## BeInAlSe4 (space group I-4)
r2SCAN results
formation energy: -0.9 eV atom⁻¹

## SrRhGa (space group P4/nmm), +1.5% biaxial strain in the (001) plane
HISS results
average volume per atom: 25 Å³ per atom

## scheelite NbYO$_{4}$
LDA results
theoretical E$_{g}$^dir: 4.071 eV
experimental value: NbYO4 (C2/c): band gap = 4.1 eV (powder, absorption edge and luminescence excitation)

## RbScZnBr6 (space group P312)
B1WC results
theoretical bandgap: 4.1 eV

## triclinic PbSnBeMgP$_{2}$As$_{2}$ (space group P1)
HISS+SOC results
hole effective mass (harmonic mean over directions): 0.194 m0
ΔH$_{mix}$ relative to MgBeSn$_{2}$P$_{2}$As$_{2}$ (P1) and MgBePb$_{2}$P$_{2}$As$_{2}$ (P1): -4.537 meV per atom

## La2AgSi3 (space group P-6m2)
r2SCAN results
bulk resistivity at room temperature: 58 μΩ-cm

## cubic CoSnSb (cobalt tin antimonide) (space group F$\bar{4}$3m)
r2SCAN results
density of states within about 0.2 eV of the Fermi energy: 0.480 states/eV per atom
⟨v$_{F}$⟩: 4.749 10⁵ m/s

## hexagonal Ti$_{4}$ZnInO$_{2}$ (titanium zinc indium oxide) (space group P$\bar{6}$m2), +2.4% biaxial strain parallel to (10$\bar{1}$0), zero out-of-plane strain
PET-OMAD-S (machine-learned potential) results
remark: without LO-TO splitting
top zone-centre optical mode: 487 cm^-1

## orthorhombic BiYOS$_{2}$ (space group Ima2)
PBEsol results
formation energy: -1.7 eV atom⁻¹

## tetragonal Cs$_{5}$AuI$_{4}$ (cesium gold iodide) (space group I4/mmm)
PBEsol results
bulk elastic modulus: 10 GPa

## monoclinic FrAgCu$_{2}$Se$_{2}$ (francium silver copper selenide) (space group C2/m), (010) biaxial strain, ε = -2%
r2SCAN results
first-shell Se bond distance (max.): 2.523 Å

## cubic ScBa$_{2}$SbO$_{6}$ (space group Fm$\bar{3}$m), +2.25% biaxial strain parallel to (001), zero out-of-plane strain
PBEsol results
remark: without LO-TO splitting
top zone-centre optical mode: 695 cm^-1

## rhombohedral KSc$_{2}$BiO$_{6}$ (potassium scandium bismuth oxide) (space group R3), under 8 GPa pressure
PBEsol results
theoretical bandgap: 1.4 eV

## trigonal Sc-Pd-Al compound Sc$_{2}$PdAl$_{6}$ (space group P$\bar{3}$m1), at the lattice parameters of Y$_{2}$PdAl$_{6}$
LDA results
density of states within about 0.2 eV of the Fermi energy: 0.523 states/eV per atom

## Si3Se4 (space group Pbam), +1.6% uniaxial strain along [010]
PBEsol results
remark: doubtful: it relaxed to a cell whose proportions differ from the given one's by over 8%
lowest q = 0 optical phonon frequency ν$_{opt}$ (minus sign if imaginary): 43.03 cm^-1

## trigonal Co$_{2}$Al$_{2}$Si (cobalt aluminum silicide) (space group P$\bar{3}$m1), ε_[0001] = +2%, uniaxial
HSE06 results
average volume per atom: 13 Å³ per atom

## monoclinic NaMgCuSe$_{2}$ (sodium magnesium copper selenide) (space group P2/c)
PBEsol results
remark: without LO-TO splitting
top zone-centre optical mode: 336 cm^-1

## CaNbO3 (space group R-3c)
AM05 results
formation energy: -2.9 eV atom⁻¹

## tetragonal Au$_{4}$Si (gold silicide) (space group I$\bar{4}$2m), ε_[110] = -1.5%, uniaxial
r2SCAN results
lattice parameter a: 5.694 Å
unit-cell parameter c: 5.551 Å
ρ$_{calc}$: 15.06 g/cc
mean distance to the closest neighbouring atom: 2.494 Å
smallest first-neighbour distance of silicon: 2.493 Å
first-shell Si bond distance (max.): 2.567 Å

## rhombohedral Mn$_{3}$W$_{3}$Si$_{2}$ (manganese tungsten silicide) (space group R32)
RPA@PBEsol results
remark: doubtful: it includes the strain energy of another functional's geometry
ΔH$_{mix}$ relative to Mn$_{3}$Si (Pm$\bar{3}$n) and W$_{3}$Si (Pm$\bar{3}$n): 16.04 meV per atom

## CrB-type YSi
HISS results
density of states within about 0.2 eV of the Fermi energy: 0.391 states/eV per atom
⟨v$_{F}$⟩: 5.690 10⁵ m/s

## tetragonal ordered HfZn$_{0.5}$Cd$_{0.5}$ (space group P4/mmm), at the lattice parameters of Hf$_{2}$ZnIn
PBEsol results
e-ph resistivity at 300 K (I ∥ ab): 21.30 μΩ-cm
ρ$_{ph}$(300 K) along c: 48.95 μΩ-cm
electron-phonon coupling strength λ: 0.638
electronic mean free path ℓ at 300 K: 4.291 nm

## rhombohedral Ag-Ni-Au-Sn compound AgNi$_{3}$AuSn (space group R3m)
r2SCAN results
ρ$_{calc}$: 11.12 g/cc
mean distance to the closest neighbouring atom: 2.564 Å
lattice parameter a: 4.863 Å
unit-cell parameter c: 13.12 Å
mean Ni–neighbor distance (6 nearest neighbors): 2.487 Å
mean Au–neighbor distance (6 nearest neighbors): 2.599 Å

## Mg4HgS2Se3 (space group R3m), +3.6% shear strain between [11-20] and [0001]
PBEsol results
theoretical bandgap: 0.8 eV

## tetragonal Mg-Nb-Ni compound MgNb$_{2}$Ni$_{3}$ (space group P4/mmm), +1.6% biaxial strain parallel to (001), zero out-of-plane strain
PBEsol+SOC results
density of states within about 0.2 eV of the Fermi energy: 0.777 states/eV per atom

## orthorhombic ordered InAs$_{0.25}$Sb$_{0.75}$ (space group Pmm2), (001) biaxial strain, ε = -2%
HSE06 results
theoretical bandgap: 0.2 eV

## cubic Ag-Zn compound Ag$_{3}$Zn (space group Pm$\bar{3}$m)
PET-OMat-S (machine-learned potential) results
average volume per atom: 17 Å³ per atom

## rhombohedral Al$_{4}$InAs$_{2}$P$_{3}$ (space group R3m)
GFN1-xTB (tight binding) results
remark: without LO-TO splitting
top zone-centre optical mode: 428 cm^-1

## tetragonal Ba$_{2}$AgAu$_{4}$Sb$_{3}$ (barium silver gold antimonide) (space group P$\bar{4}$m2)
mBEEF results
remark: doubtful: it includes the strain energy of another functional's geometry
formation energy: -0.7 eV atom⁻¹

## trigonal Be$_{2}$CdZn$_{3}$Te$_{6}$ (beryllium cadmium zinc telluride) (space group P3m1)
r²SCAN+D3(BJ)-ATM results
mean electronic dielectric constant ε$_{∞}$: 7.476
long-wavelength refractive index n$_{∞}$ averaged over polarisation directions: 2.734

## tetragonal Ba$_{2}$HfS$_{4}$ (barium hafnium sulfide) (space group I4/mmm), (001) biaxial strain, ε = -2.25%
PBEsol results
E$_{strain}$: 13.15 meV per atom
direction-averaged in-plane stress σ$_{ip}$ (positive for tension): -3.716 GPa

## cubic IrRbKCsH$_{6}$ (space group F$\bar{4}$3m)
PBEsol results
formation energy: -0.4 eV atom⁻¹